DFT (PBEsol) run on triclinic MnMg2N3 in P-1, no. 2, -3% uniaxial strain along [001], other dimensions held finished: average nearest-neighbor distance = 1.832 Å, distance from nitrogen to the closest atom in its first coordination shell = 1.676 Å, maximum first-shell N–neighbour separation r_max = 1.805 Å
DFT (r2SCAN) run on tetragonal Sn2CuPd9 in P4/mmm, no. 123 (remark: doubtful: two programs disagree under PBEsol) finished: n at 193 nm = 1.272
DFT (LDA) run on monoclinic C2H6Se6 in P2_1/c, no. 14 finished: orientationally averaged effective hole mass (harmonic average) = 1.845 m_e
vdW-DF run on orthorhombic NaLi2Ba3SbBi2 in Imm2, no. 44 finished: average electron effective mass = 0.27 m_e
PET-OMat-S (machine-learned potential) run on tetragonal InCs2Cl5 in P4/mmm, no. 123, -1% uniaxial strain along [100] finished: energy relative to the unstrained structure = 0.194 meV/atom, applied uniaxial stress (σ > 0 for tension) = -0.163 GPa
PET-OMat-S (machine-learned potential) run on monoclinic zinc metavanadate in C2, no. 5, -2% uniaxial strain along [100] finished: energy relative to the unstrained structure = 0.851 meV/atom, applied uniaxial stress (σ > 0 for tension) = -0.802 GPa
DFT (r2SCAN) run on tetragonal AgSrO2 in P4/mmm, no. 123 finished: elastic tensor component C13 = 28.82 GPa, elastic tensor component C33 = 142.0 GPa, elastic tensor component C44 = 27.78 GPa, νH = 0.283, polycrystalline P-wave velocity = 5.276 km s⁻¹, polycrystalline shear wave velocity = 2.901 km s⁻¹
hybrid DFT (HSE06) run on NiAs-type niobium(II) sulfide, -2.25% uniaxial strain along [11-20] finished: average DOS within approximately ±0.2 eV of the Fermi level = 0.549 states/eV per atom, average electron speed at the Fermi level = 6.499 10⁵ m/s, energy relative to the unstrained structure = 4.248 meV/atom, applied uniaxial stress (σ > 0 for tension) = -4.206 GPa
rVV10 run on tetragonal Al2Cu2NiPtTa2 in P-4m2, no. 115 finished: mean atomic volume = 14.8 Å³ per atom
evGW@r2SCAN run on triclinic Al6PAs2Sb3 in P1, no. 1, on the lattice of Ga6PAs2Sb3 finished: calculated direct gap Eg,dir = 1.516 eV
hybrid DFT (HSE06) run on tetragonal AlCoSc2 in P4/mmm, no. 123 (remark: doubtful: it includes the strain energy of another functional's geometry) finished: ΔEf = -0.54 eV per atom
mBEEF run on Ge20H46N2O2Zn2 in P-1 finished: calculated direct gap Eg,dir = 3.324 eV
TM run on cubic ReU3O12 in Im-3m, no. 229 (remark: doubtful) finished: calculated band gap Eg = 0.00 eV
r2SCAN+rVV10 run on monoclinic TiZrSe3Te in Cm, no. 8, at 3 GPa finished: mean atomic volume = 23.5 Å³ per atom
rev-vdW-DF2 run on orthorhombic cadmium(II) telluride in Pnma, no. 62, on the lattice of HgTe finished: average nearest-neighbor distance = 2.803 Å, Cd-site bond length averaged over the 3 nearest neighbours = 2.812 Å
DFT (PBEsol) run on tetragonal Ni5Au3 in I-4m2, no. 119, no spin finished: average DOS within approximately ±0.4 eV of the Fermi level = 1.969 states/eV per atom, energy with respect to the ferromagnetically initialized state = 24.35 meV per Ni atom
DFT (r2SCAN) run on hexagonal Co3V in P6_3/mmc, no. 194, -3% biaxial strain in the (10-10) plane, other dimensions held finished: average DOS within approximately ±0.4 eV of the Fermi level = 0.744 states/eV per atom, energy relative to the unstrained structure = 43.11 meV/atom, average in-plane stress (σxx + σyy)/2 (tensile > 0) = -23.71 GPa
DFT (LDA) run on tetragonal NiIr5 in P4/mmm, no. 123, on the lattice of Ir5Pt finished: average DOS within approximately ±0.2 eV of the Fermi level = 1.234 states/eV per atom
r2SCAN+D3(BJ) run on C10H10Cl2HgN6O2 in P-1, at 1.5 GPa finished: mean atomic volume = 10.0 Å³ per atom; vs measured: C10H10Cl2HgN6O2 (P-1) at ambient pressure: volume = 11.54 Å³/atom (298 K, diffraction)
DFT (PBEsol) run on monoclinic Ge3Sn3Se5Te in C2/m, no. 12 finished: ΔEf = -0.28 eV per atom
DFT (PBEsol) run on Hf5Mn4Ru in P4/mmm finished: mean atomic volume = 15.4 Å³ per atom
MACE-MPA-0 (machine-learned potential) run on orthorhombic Pd2Fe3Rh2Ir in Fmmm, no. 69 (remark: without LO-TO splitting) finished: highest optical phonon frequency at Γ = 235 1/cm
PET-OMat-S (machine-learned potential) run on tetragonal Ni3CoGe2 in P4mm, no. 99 finished: G_VRH = 42.66 GPa, Hill-averaged Young's modulus = 118.0 GPa, elastic tensor component C11 = 197.1 GPa, elastic tensor component C12 = 161.4 GPa, elastic tensor component C13 = 126.3 GPa, elastic tensor component C33 = 303.3 GPa
hybrid DFT (HSE06) run on CuIn5 in P4/mmm, -3% biaxial strain in the (100) plane finished: mean atomic volume = 23.1 Å³ per atom